Simulation summary

B2 RuGa in Pm3̄m, cubic
functional: DFT-PBE
formation energy: -0.29 eV/atom
experiment: formation enthalpy -70.8 kJ/mol (give or take 0.024, by direct synthesis calorimetry)

PrMnO2S in P4/mmm
functional: DFT-PBE
formation energy: -1.86 eV/atom

monoclinic ReMoS₂Se₂ in Pm, monoclinic
functional: optB86b-vdW
remark: doubtful: it includes the strain energy of another functional's geometry
formation energy: -0.58 eV/atom

SiGe in R3m
functional: DFT (LDA)
formation energy: 0.02 eV/atom

Ti3SnS8 in P-4m2
functional: DFT-PBE
formation energy: -0.75 eV/atom

rhombohedral Co₃NiAl₄ in R3, rhombohedral
functional: rSCAN
remark: doubtful: it includes the strain energy of another functional's geometry
formation energy: -0.42 eV/atom

W2MoO9 in Cmmm
functional: revTPSS
remark: doubtful: it includes the strain energy of another functional's geometry
formation energy: -1.87 eV/atom

rhombohedral TiCo in R3̄m, rhombohedral
functional: PET-OMat-S (machine-learned potential)
formation energy: -0.08 eV/atom
experiment: TiCo (Pm-3m): formation enthalpy -82.6 kJ/mol (298 K, direct synthesis calorimetry)